PBEsol+U gives AgO4PZn (I-4) (ε_biax = +0.8% in the (001) plane) a static k value of 7.1.
r2SCAN+rVV10 gives GaSSi (R-3m) an average volume per atom of 21.3 A^3/atom.
rev-vdW-DF2 gives AlSSbSi (P3m1) an enthalpy of formation of -0.38 eV/atom.
BLYP gives CoMn4PdV6 (I4/mmm) (remark: doubtful) a net spin moment of 0.06 μ_B/atom.
BEEF-vdW predicts that GeK2MgO4 (I-4) has a direction-averaged hole mass mh (harmonic mean) of 4.147 m_e.
When NiO6Ta2 (P42/mnm) is measured, the volume is 11.33 Å³/atom (diffraction). r2SCAN predicts that NiO6Ta2 (C2/m) has an average volume per atom of 12.0 A^3/atom.
optB88-vdW gives WIrTiAl (F-43m) a net spin moment of 0.10 μ_B/atom.
MACE-MPA-0 (machine-learned potential) gives HfV3C2N2 (P3m1) an incompressibility of 265 GPa.